{"formula": "BiSbSe2Te", "sg": "#11", "xc": "HSE06+D3(BJ)", "V/N [Å³ per atom]": 28.1}
{"formula": "Cu2CdSiS4", "sg": "#121", "xc": "DFT-r2SCAN", "V/N [Å³ per atom]": 19.1, "experiment": "Cu2CdSiS4 (Pmn21): volume = 19.24 Å³/atom (diffraction)"}
{"formula": "BaCaMg", "sg": "#107", "case": "+2% isotropic strain within the (110) plane", "xc": "DFT-r2SCAN", "V/N [Å³ per atom]": 43.6}
{"formula": "RbKNaSb", "sg": "#216", "xc": "DFT-r2SCAN", "V/N [Å³ per atom]": 34.5}
{"formula": "Sc2GeSe", "sg": "#194", "xc": "DFT-r2SCAN", "V/N [Å³ per atom]": 21.1}
{"formula": "Y3IrNi2Al3", "sg": "#189", "xc": "DFT-PBEsol", "V/N [Å³ per atom]": 18.1}
{"formula": "BeCd2Zn5Te8", "sg": "#160", "xc": "DFT-r2SCAN", "V/N [Å³ per atom]": 29.4}
{"formula": "VGeAs", "sg": "I4mm", "xc": "TM", "remark": "doubtful: the cell isn't fully relaxed", "V/N [Å³ per atom]": 14.4}
{"formula": "Cs4TlI5", "sg": "#79", "xc": "PET-OMat-S (machine-learned potential)", "V/N [Å³ per atom]": 57.9}
{"formula": "Ba2CdF6", "sg": "P-3m1", "xc": "r²SCAN+D4", "V/N [Å³ per atom]": 15.8}
{"formula": "GaAl2BAs4", "sg": "#38", "xc": "DFT-PBEsol", "V/N [Å³ per atom]": 20.4}
{"formula": "B3 BeTe", "case": "under uniaxial strain of -0.5% in the [001] direction", "xc": "SCAN", "V/N [Å³ per atom]": 22.4}
{"formula": "NaLi2BiI6", "sg": "#146", "xc": "DFT-r2SCAN", "V/N [Å³ per atom]": 36.1}
{"formula": "W2Ti2GeSi7", "sg": "P4mm", "xc": "PET-MAD-S 1.6 (machine-learned potential)", "V/N [Å³ per atom]": 13.8}
{"formula": "ordered Sn0.5Ge0.5", "sg": "#187", "xc": "DFT-PBEsol", "V/N [Å³ per atom]": 28.6}
{"formula": "RuO4", "sg": "#15", "xc": "HSE06+D3", "V/N [Å³ per atom]": 16.4}
{"formula": "Ti4GaAlN2", "sg": "P-6m2", "xc": "r²SCAN+SOC", "V/N [Å³ per atom]": 13.0}
{"formula": "Sc2In2AlN5", "sg": "#160", "case": "4 GPa", "xc": "DFT-PBEsol", "V/N [Å³ per atom]": 11.0}
{"formula": "CsK2Au3Bi2", "sg": "#166", "xc": "rev-vdW-DF2", "V/N [Å³ per atom]": 32.4}
{"formula": "Cd2SnSiBi4", "sg": "#121", "xc": "r²SCAN+SOC", "V/N [Å³ per atom]": 36.4}
{"formula": "ordered Sn0.125Ge0.625Si0.25", "sg": "#35", "xc": "rVV10", "V/N [Å³ per atom]": 25.2}
{"formula": "B5N3Sb2", "sg": "#44", "xc": "PET-OMAD-S (machine-learned potential)", "V/N [Å³ per atom]": 11.0}
{"formula": "RuPdNi2Si2", "sg": "#99", "xc": "DFT-HSE06", "V/N [Å³ per atom]": 12.1}
{"formula": "Sn2Ge2S3Se", "sg": "#8", "case": "+1% isotropic strain within the (001) plane", "xc": "DFT (LDA)", "V/N [Å³ per atom]": 22.2}